kagome Fe3Sn2 (R-3m): theory against experiment

Lattice constant a. Calculations give 5.307 Å with HSE06+D3, 5.499 Å with vdW-DF2, 5.255 Å with revPBE+D3, 5.367 Å with BEEF-vdW, 5.31 Å with r2SCAN+D3, 5.4 Å with HSE, 5.19 Å with DFT-LDA, 5.463 Å with B3LYP, 5.261 Å with vdW-DF-cx, 5.327 Å with GGA-PBE, 5.246 Å with GGA-PBEsol, 5.325 Å with optB88-vdW, 5.333 Å with r²SCAN and 5.388 Å with PBE0. In the lab it is 5.344 Å (rhombohedral) and 5.34 Å.

Lattice constant c. Calculations give 20.88 Å with LAK, 19.82 Å with GGA-PBE, 19.93 Å with rVV10, 21.03 Å with B3LYP, 19.35 Å with revPBE+D3, 19.47 Å with vdW-DF-cx, 20.61 Å with PBE0, 20.63 Å with HSE, 19.44 Å with GGA-PBEsol, 20.01 Å with r²SCAN, 19.74 Å with r2SCAN+D3, 20.66 Å with r2SCAN0, 19.87 Å with r2SCAN+D4 and 19.59 Å with vdW-DF3-opt2. In the lab it is 19.845 Å (rhombohedral) and 19.8 Å.

Net moment. Calculations give 1.672 μB/atom with PBE0, 1.72 μB/atom with r2SCAN0, 1.466 μB/atom with r²SCAN, 1.626 μB/atom with LAK, 1.194 μB/atom with GGA-PBEsol, 1.222 μB/atom with optB88-vdW, 1.654 μB/atom with HSEsol, 1.3 μB/atom with BEEF-vdW, 1.65 μB/atom with HSE06+D3, 1.056 μB/atom with DFT-LDA, 1.636 μB/atom with r2SCANh, 1.266 μB/atom with RPBE, 1.69 μB/atom with HSE and 1.228 μB/atom with GGA-PBE. In the lab it is 1.26 μB/atom (roughly, at 5 K, by magnetometry, on a single crystal).